Simulation summary

Calculations on G-phase Ni16Sc6Si7 with r2SCAN, from the optical spectrum yield a plasma energy of the free electrons of 2.78 eV.
With r2SCAN+rVV10, from the optical spectrum, we obtain for Bi5S7 (C2/m) a plasma energy of the free electrons of 2.58 eV.
With r2SCAN, from the optical spectrum, we obtain for Sr3Pd2Au3 (Cmcm) a plasma energy of the free electrons of 3.07 eV.
Calculations on La4GeTe3 (Cmmm) with r2SCAN+rVV10, from the optical spectrum yield a plasma energy of the free electrons of 3.18 eV.
Calculations on Au5Pd6Ge (Immm) with r2SCAN, from the optical spectrum yield a plasma energy of the free electrons of 5.01 eV.
With r2SCAN+rVV10, from the optical spectrum, we obtain for YCa3Se4 (Cmmm) a plasma energy of the free electrons of 3.39 eV.
Calculations on Bi2PdCa (P4/nmm) with r2SCAN, from the optical spectrum yield a plasma energy of the free electrons of 4.91 eV.
With r2SCAN, from the optical spectrum, we obtain for 1T-TiSe2 (P-3m1) a plasma energy of the free electrons of 1.96 eV. When TiSe2 (P-3m1) is measured, the plasma energy is 0.992 eV (single crystal, in the basal plane, 300 K, Drude-Lorentz fit to infrared reflectance).
With r2SCAN, from the optical spectrum, we obtain for AlZnEr (P6_3/mmc) a plasma energy of the free electrons of 4.78 eV.
Calculations on Pd13Te2 (C2/m) with r2SCAN, from the optical spectrum yield a plasma energy of the free electrons of 3.14 eV.
Calculations on YCaSi2 (Pmmn) with r2SCAN, from the optical spectrum yield a plasma energy of the free electrons of 2.93 eV.
With r2SCAN, from the optical spectrum, we obtain for PbCd3Ca4 (I4/mmm) a plasma energy of the free electrons of 4.03 eV.